FrCuO (Cmcm) by HSE06 -> volume 28.1 Å³/atom
Ba2Zn2PAsO (Cm), Cu substituting for Zn (site 2 of 2), 1 in 8 by PET-OMat-S (machine-learned potential) -> substitution energy 0.68 eV
W2V2S5Te3 (Pm), neutral W_V defect (5-fold site), 24-atom cell, from the pure elements by r²SCAN (remark: doubtful: it includes the strain energy of another functional's geometry) -> formation energy 0.44 eV
(11-20)-oriented Zr4CN3 surface (P-3m1), 8.0 Å film by r2SCAN+D3(BJ)-ATM -> surface energy 2.98 J/m2
(100)-oriented Ge11C surface (C2), 12.2 Å film by WC -> work function 4.38 eV
ScAuCuGa (F-43m), Pd_Cu defect, 1 in 8 by PBEsol -> density of states within about 0.4 eV of the Fermi level 0.386 states/eV per atom
(100)-oriented CaAg3In surface (I4mm), 4.1 Å film by rev-vdW-DF2 -> work function 3.62 eV
MgTl2SiTe2Se2 (C2) by PBEsol -> bulk modulus 26 GPa
CuZrBr6 (C2), neutral V_Br defect (next to 1 Cu), 32-atom cell by r2SCAN+D3(BJ)-ATM -> net spin moment of the cell 3 μB, largest spin moment on one atom 0.481 μB
Ba2Au4Sn3Sb (C222), In substituting for Au (site 1 of 3), 1 in 12 by PET-OMat-S (machine-learned potential) -> substitution energy 0.41 eV
(110)-oriented RbTlS surface (C2/m), 8.4 Å film by LDA -> electron affinity 2.28 eV
IrAsSe (P213) by vdW-DF-cx (remark: doubtful: it includes the strain energy of another functional's geometry) -> formation energy -0.53 eV/atom
MnTe2 (P-3m1), Al_Mn defect, 1 in 9 by PET-OMat-S (machine-learned potential) (remark: doubtful: it includes the strain energy of another functional's geometry) -> substitution energy -0.17 eV
Y3Sb2Se (P-3m1), P substituting for Se, 1 in 4 by r2SCAN+SOC (remark: doubtful: it includes the strain energy of another functional's geometry) -> substitution energy 0.23 eV
(100)-oriented CaMg2Zn9 surface (C2/m), 12.7 Å film by BEEF-vdW (remark: doubtful: it includes the strain energy of another functional's geometry) -> surface energy 0.80 J/m2
In2Ga2Se3Te (Pm) by rVV10 -> theoretical band gap 0.00 eV
CaMgLaAg (P4mm), Cd substituting for Mg, 1 in 8 by r²SCAN -> substitution energy -0.56 eV
Ti3CuZn2 (P4/mmm), neutral H_i defect, 24-atom cell, from the pure elements by optB88-vdW (remark: doubtful: it includes the strain energy of another functional's geometry) -> formation energy -0.55 eV
La2PdZnAs2O2 (P-4m2), neutral V_O defect (site 2 of 2), 32-atom cell by r²SCAN -> mean outward shift of the defect site's first shell of neighbours 0.192 Å, largest shift of a host atom 0.205 Å
Zn3S2Se (P-4m2), Br substituting for S (site 2 of 2), 1 in 16 by r²SCAN -> substitution energy 2.26 eV
(001)-oriented Ca2ZnO3 surface (Immm), 14.5 Å film by HSE06 -> surface energy 1.44 J/m2
La4Y2O9 (P1), N_O defect (site 8 of 9), 1 in 18 by mTASK -> net spin moment of the cell 1 μB, largest spin moment on one atom 0.602 μB
(110)-oriented MgZn2Te3 surface (C2221), 17.7 Å film by HSE06 -> theoretical band gap 2.60 eV
(10-10)-oriented TaWGe surface (P-62m), 12.2 Å film by optB88-vdW -> density of states within about 0.2 eV of the Fermi level 0.558 states/eV per atom
SiO2 (Ibam), Ga substituting for Si (site 1 of 2), 1 in 18 by B1WC -> theoretical widest gap near the Fermi level 6.192 eV, theoretical gap between filled and empty levels 0.657 eV, net spin moment of the cell 1 μB, largest spin moment on one atom 0.171 μB [experiment: SiO2 (P3221): optical gap = 8.5 eV (the onset of absorption, not the exciton's peak, at 80 K, by optical absorption, on a single crystal)]
Y6PtTe3S2 (C2/m), Br_Te defect (site 1 of 2), 1 in 12 by PBEsol -> substitution energy 0.21 eV
Ta2WMoN4 (P2/m), neutral V_Ta defect (site 2 of 2), 32-atom cell by LDA -> density of states within about 0.4 eV of the Fermi level 0.359 states/eV per atom
HfZr2TiSi8 (Amm2), Ta substituting for Zr, 16.7% Ta by HSE06 -> density of states within about 0.4 eV of the Fermi level 0.245 states/eV per atom
Gd3Ag3Si2Ge (P-62m) by HSE06 -> theoretical band gap 0.00 eV
Rb4Al2InGa3 (Cm) by vdW-DF-cx (remark: doubtful: it includes the strain energy of another functional's geometry) -> energy of mixing from Rb4Al5In and Rb4InGa5 in the Imm2 structure -17.32 meV/atom
VCo2Ni3 (Cm) by PBEsol (remark: doubtful) -> magnetic moment 0.36 μB/atom
La2Cu3Al (P63/mmc) by PBEsol -> density of states within about 0.4 eV of the Fermi level 0.524 states/eV per atom, shear modulus (Hill average) 39.58 GPa, Young's modulus (Hill average) 101.5 GPa, elastic constant C11 126.5 GPa, elastic constant C12 54.75 GPa, elastic constant C13 45.35 GPa